Computed values

formula; symmetry; measured; theory; result
hexagonal Bi2Si6O15; P63/m; -; PBE0; "calculated least direct gap 7.07 eV; density 4.16 g/cm³"
rhombohedral ordered Na0.2Li0.8Cl; R-3m; -; DFT-r2SCAN; calculated least direct gap 6.75 eV
orthorhombic Ba2WO5; Pnma; band gap 3.9 eV (powder, UV-vis diffuse reflectance); DFT-r2SCAN; calculated least direct gap 3.32 eV
cubic dicalcium silicide; -; Ca2Si (Pnma): band gap 0.9 eV (298 K); r²SCAN+rVV10; calculated least direct gap 0.74 eV
triclinic NbSe2Br2; P-1; -; HSE06+D3; "calculated least direct gap 1.84 eV; density 5.57 g/cm³; energy above competing phases -33 meV/atom"
Hg2GaTaO6; R-3; -; DFT-HSE06; calculated least direct gap 2.63 eV
orthorhombic Cd2Sb2O7 (cadmium pyroantimonate); Imma; -; DFT-HSE06; calculated least direct gap 2.60 eV
monoclinic Cs3AlO3; C2/m; -; DFT-HSE06; calculated least direct gap 4.30 eV
trigonal Cs3Ir2Br9; P-3m1; -; DFT-HSE06; calculated least direct gap 1.98 eV
TaVO5; P4/n; -; DFT-HSE06; calculated least direct gap 3.44 eV
hexagonal LiAlO2 (lithium aluminate); P63mc; -; DFT-HSE06; calculated least direct gap 8.35 eV
orthorhombic LiMgN (lithium magnesium nitride); Pnma; LiMgN (alloy, Fm-3m): band gap 3.2 eV (photoacoustic spectroscopy); DFT-HSE06; calculated least direct gap 3.48 eV
Na2CdBr2F2; I4/mmm; -; DFT-HSE06; calculated least direct gap 4.43 eV
monoclinic copper germanium sulfide; -; band gap 1.59 eV (exciton photoluminescence), density 4.36 g/cm³; HSE06+D3; "calculated least direct gap 1.51 eV; density 4.59 g/cm³; energy above competing phases -30 meV/atom"
monoclinic Si(BO3)Cl; Cc; -; DFT-HSE06; calculated least direct gap 7.96 eV
tetragonal CdInIO6; P42nm; -; HSE06+D3; "calculated least direct gap 2.33 eV; density 6.69 g/cm³; energy above competing phases 64 meV/atom"
trigonal Cs3Bi2Cl9 (cesium nonachlorodibismuthate); P-3m1; Cs3Bi2Cl9 (Pnma): smallest direct gap 4.42 eV (295 K, continuum onset); r²SCAN+rVV10; calculated least direct gap 3.38 eV
tetragonal NaAlTe2; I-42d; -; DFT-HSE06; calculated least direct gap 3.09 eV
rhombohedral calcium uranate; -; -; DFT-HSE06; calculated least direct gap 4.16 eV
trigonal Sr2TeI2; P-3m1; -; rev-vdW-DF2; calculated least direct gap 3.17 eV
Na3TaO4; C2/c; -; DFT-HSE06; calculated least direct gap 6.43 eV
monoclinic SrNb2O3(PO4)2; Cm; -; DFT-r2SCAN; calculated least direct gap 2.82 eV
defect chalcopyrite CdGa2S4; I-4; smallest direct gap 3.25 eV (thiogallate, 300 K, forbidden transition, optical); DFT-HSE06; calculated least direct gap 3.37 eV
SrZrN2; R-3m; -; DFT-r2SCAN; calculated least direct gap 1.13 eV